{"formula": "TaSiAs", "sg": "P4/nmm, #129", "experiment": "a = 3.499, c = 7.857 Å (diffraction)", "xc": "PBE", "theoretical density [g cm⁻³]": 9.626, "mean nearest-neighbour distance [Å]": 2.621, "length of lattice vector a [Å]": 3.515, "length of lattice vector c [Å]": 7.930, "average distance from the Ta site to its 9 nearest neighbors [Å]": 2.705}
{"formula": "In2Ga2SSe3", "sg": "P3m1, #156", "case": "+0.5% uniaxial strain along [1-100]", "xc": "PET-MAD-S 1.6+D3(BJ) (machine-learned potential)", "atomic volume [Å^3/atom]": 26.0}
{"formula": "Cd-In compound Cd3In", "sg": "Pm-3m, #221", "xc": "PBEsol", "atomic volume [Å^3/atom]": 22.0}
{"formula": "Ba2TiSnO6", "sg": "P4/mmm", "case": "+1.2% uniaxial strain along [001]", "xc": "r2SCAN", "me* [m0]": 0.39}
{"formula": "Sc2HfGeO7", "sg": "Cmc2_1, #36", "xc": "PBEsol", "calculated bandgap energy [eV]": 1.74}
{"formula": "InBSb2", "sg": "R3m, #160", "case": "at 1.5 GPa", "xc": "optB88-vdW", "calculated bandgap energy [eV]": 0.00}
{"formula": "ideal β-cristobalite GeO2", "experiment": "GeO2 (rutile, P42/mnm): optical gap 5.35 eV (direct-allowed transition)", "xc": "HSEsol", "calculated bandgap energy [eV]": 4.83}
{"formula": "strontium manganese oxide Sr2Mn2O5", "sg": "P4/mmm, #123", "case": "spins ferromagnetic", "xc": "PBEsol", "magnetization M [Bohr magnetons per atom]": 0.77}